Task: estimate the LDA result for a tetragonal zirconium dioxide(100) slab (7.2 Å thick layer) (remark: doubtful: it includes the strain energy of another functional's geometry).
Answer: surface energy 1.6 J/m²
Experiment gives ZrO2 (tetragonal, P42/nmc) a mean surface energy of 0.9 J/m² (powder, nanostructure, surface enthalpy, nanocrystalline, area from XRD crystallite size, oxide melt solution calorimetry).

Q: What does HSE06@PBE give for a rutile hafnia(001) slab (4.9 Å thick layer)?
A: The calculated band gap is 4.1 eV.
As measured, bulk HfO2 (monoclinic, P21/c) has a band gap of 5.8 eV.

Q: What does PBEsol give for a Sr$_2$ZrTiO$_6$(100) slab [I4/m, No. 87] (5.6 Å thick layer)?
A: The surface energy is 1.0 J/m².

Q: What does PBE+D3(BJ) give for a zinc-blende aluminum arsenide(110) slab [F$\bar{4}$3m, No. 216] (22.3 Å thick layer)?
A: The ionization energy is 5.3 eV.
When AlAs (F-43m) is measured, the ionisation energy is 6 eV.

Q: What does LDA give for an ilmenite-type magnesium metagermanate(11$\bar{2}$0) slab (7.4 Å thick layer)?
A: The ionization energy is 7.3 eV.

Task: estimate the LDA result for Rb$_2$PdHgI$_6$ [I4/mmm, No. 139].
Answer: electron effective mass 0.40 electron masses

Task: estimate the PET-OMat-S (machine-learned potential) result for Ni at the Cu position (NiCu) in L10 AuCu (1 of 16 replaced).
Answer: substitution energy 0.3 eV

Task: estimate the revPBE result for the (010) surface of NbIrGe [Pnma] (7.8 Å film).
Answer: density of states within about 0.2 eV of the Fermi level 0.835 states/eV per atom

Q: What does r2SCAN+rVV10 give for ZrSSe [R3m] (remark: doubtful: it includes the strain energy of another functional's geometry)?
A: The formation energy is -1.5 eV per atom.

Q: What does PBEsol give for Y at the Hf position (YHf) (site 2 of 2) in Hf$_2$ZrTiSi$_4$ [Pm, No. 6] ((001) biaxial strain ε$_∥$ = +4.5% (ordered-cell indexing), 25% Y)?
A: The lattice constant a is 5.407 Å, the lattice constant b is 3.895 Å, the lattice constant c is 6.666 Å, the mean distance from the doped site to its 7 nearest neighbours is 2.810 Å and the change in volume per atom is 1.990 %.

Q: What does PBE+D3(BJ) give for a neutral Se-on-W antisite (SeW) in 2H-tungsten diselenide ((0001)-oriented, in-plane biaxial strain of +1%, supercell size 24 atoms) (remark: doubtful)?
A: The net spin moment of the cell is 0.118 μB and the largest spin moment on one atom is 0.058 μB.

Q: What does r2SCAN+rVV10 give for Sb$_2$Se$_2$Te [C2/m, No. 12]?
A: The volume is 29 Å³ per atom.
In experiments on Sb2Se2Te (R3m), the volume is 28.79 Å³/atom (diffraction).

Q: What does PBEsol give for a Ti$_2$CN(110) slab [P4/mmm, No. 123] (6.4 Å thick layer)?
A: The work function is 3.6 eV.

Task: estimate the PBE result for the (010) surface of Ta3Nb2C5 [Immm] (4.4 Å film) (remark: doubtful: it includes the strain energy of another functional's geometry).
Answer: surface energy 1.7 J/m²

Task: estimate the PBE result for a (001) film of Mg$_2$Zn (~10 Å slab cut parallel to the {0001} planes of the hexagonal parent structure).
Answer: work function 3.8 eV

Q: What does RPBE give for a (110) film of nickel monoaluminide (~10 Å thick, outermost Al replaced by In)?
A: The density of states within about 0.2 eV of the Fermi level is 0.581 states/eV per atom.

Q: What does HSE06@PBE give for the (11-20) surface of GaAlB2N4 [P3m1] (4.3 Å film)?
A: The ionization energy is 5.9 eV.

Q: What does PET-OMat-S+D3(BJ) (machine-learned potential) give for a neutral Se-on-S antisite (SeS) in Se$_5$S [C2, No. 5] (Se-rich limit, 36-atom supercell)?
A: The formation energy is 0.0 eV.

Q: What does PBE+D3(BJ) give for a sheet of InGaS$_2$ [P$\bar{3}$m1, No. 164] (3-layer)?
A: The hole mass (harmonic mean over directions) is 4.076 m_e.

Q: What does PBE give for Pd$_{12}$In$_3$Pb [Im$\bar{3}$m, No. 229]?
A: The formation energy is -0.4 eV per atom.

Task: estimate the PET-OMAD-S (machine-learned potential) result for HfSiC$_2$ [P3m1, No. 156].
Answer: volume 13 Å³ per atom

Q: What does PBEsol give for a CoNiB(110) slab [Fmmm, No. 69] (7.1 Å thick layer)?
A: The work function is 4.9 eV.

Q: What does PBE give for a (10-10) film of Nb2C (about 8 Å thick, with Ta for the outermost Nb)?
A: The density of states within about 0.2 eV of the Fermi level is 0.954 states/eV per atom.

Q: What does PBE give for Ru2CeSi2 [I4/mmm] (remark: doubtful)?
A: The density of states within about 0.2 eV of the Fermi level is 1.147 states/eV per atom and the spin polarisation near the Fermi level is 37.43 %.

Q: What does PBEsol give for an Al$_4$P$_2$AsSb(010) slab [Cm, No. 8] (10.1 Å thick layer)?
A: The ionization energy is 5.3 eV.

Q: What does PBEsol give for a (110) slab of blue gold (AuIn$_2$) (9.2 Å thick layer)?
A: The surface energy is 0.7 J/m².

Task: estimate the PBE result for a TiPtSi(110) slab [F$\bar{4}$3m, No. 216] (10.4 Å thick layer).
Answer: surface energy 2.1 J/m²

Task: estimate the PET-MAD-S 1.6 (machine-learned potential) result for the (11-20) surface of TaNbC2 [R-3m] (7.9 Å film).
Answer: surface energy 3.5 J/m²

Q: What does PBE give for TiRuNb$_2$O$_8$ [C222, No. 21] (remark: doubtful: it includes the strain energy of another functional's geometry)?
A: The formation energy is -2.3 eV per atom.

Task: estimate the PET-MAD-S 1.6 (machine-learned potential) result for YTh$_3$N$_4$ [Pm$\bar{3}$m, No. 221].
Answer: formation energy -1.8 eV per atom

Q: What does PBEsol give for Sc at the Ti position (ScTi) (site 3 of 3) in Ti$_3$PtSi$_4$ [Pm, No. 6] (1 of 12 replaced)?
A: The lattice constant a is 4.946 Å, the lattice constant b is 3.720 Å, the lattice constant c is 6.361 Å, the mean distance from the doped site to its 7 nearest neighbours is 2.652 Å and the change in volume per atom is 1.027 %.

Q: What does PBE+D3 give for a sheet of germanium disulfide [P4$_2$/nmc, No. 137] (2-layer)?
A: The calculated band gap is 1.2 eV.
In the lab, bulk GeS2 (amorphous) shows an optical gap of 3.15 eV.